First-principles data

At the r²SCAN level, Ir2ZnAl in P4/mmm shows a V/N of 13 A^3/atom.
According to r²SCAN, NbMoCo in Fmmm has a V/N of 15 A^3/atom.
According to r²SCAN, BaCu9P2 (barium copper phosphide) in I4/mmm has a V/N of 15 A^3/atom.
According to optB86b-vdW, BaTeO3 in R3m has a V/N of 17 A^3/atom. Measurements on BaTeO3 (P21/m) find a volume of 18.76 Å³/atom (diffraction).
At the HSE06 level, zircon-type YAsO4 shows a V/N of 13 A^3/atom. When it is measured, the volume is 12.40 Å³/atom (diffraction).
At the r²SCAN level, LaMo2P2 (lanthanum molybdenum phosphide) in I4/mmm shows a V/N of 19 A^3/atom.
According to r²SCAN, the V-Mn-Ru compound VMnRu2 in Fm-3m has a V/N of 13 A^3/atom.
At the r2SCAN+rVV10 level, SiB3N3H4 in Pmn21 shows a V/N of 11 A^3/atom.
At the r²SCAN level, RbAsTe2 in R-3m shows a V/N of 34 A^3/atom.
According to r2SCAN+rVV10, AgScS2 in R3m has a V/N of 21 A^3/atom.
According to r²SCAN, the Ca-Pd-Hg compound CaPdHg2 in Fm-3m has a V/N of 21 A^3/atom.
According to r2SCAN+rVV10, InTe in F-43m has a V/N of 42 A^3/atom. Experimentally, InTe (Fm-3m) has a volume of 29.22 Å³/atom (diffraction).
According to r²SCAN, LaOs2Ge2 in I4/mmm has a V/N of 19 A^3/atom.
According to r²SCAN, scheelite-type MoSrO4 in I41/a has a V/N of 15 A^3/atom. Experiment gives it a volume of 14.59 Å³/atom (diffraction).
At the r²SCAN level, NiPdH2 (nickel palladium hydride) in P4/mmm shows a V/N of 8 A^3/atom.
At the r²SCAN level, the La-Mg-Ni-In compound LaMg2NiIn2 in Cmcm shows a V/N of 23 A^3/atom.
At the r²SCAN level, CaCo2Ge2 (calcium cobalt germanide) in I4/mmm shows a V/N of 16 A^3/atom.
According to r²SCAN, YCdTe (yttrium cadmium telluride) in P4/nmm has a V/N of 28 A^3/atom.
According to r2SCAN+rVV10, Zr(OH)2F2·5H2O in P-1 has a V/N of 8 A^3/atom.
At the r²SCAN level, AlW2Sc2C2N in R-3m shows a V/N of 12 A^3/atom.
According to r²SCAN, Na2PbHgTe4 (sodium lead mercury telluride) in I-42m has a V/N of 32 A^3/atom.
According to r²SCAN, the Zr-V-Os compound Zr2V3Os in R-3m has a V/N of 17 A^3/atom.
At the r2SCAN+rVV10 level, La2Ge2Br in I41/amd shows a V/N of 29 A^3/atom.
At the r²SCAN level, Os2B3 (osmium boride) in Cmcm shows a V/N of 9 A^3/atom.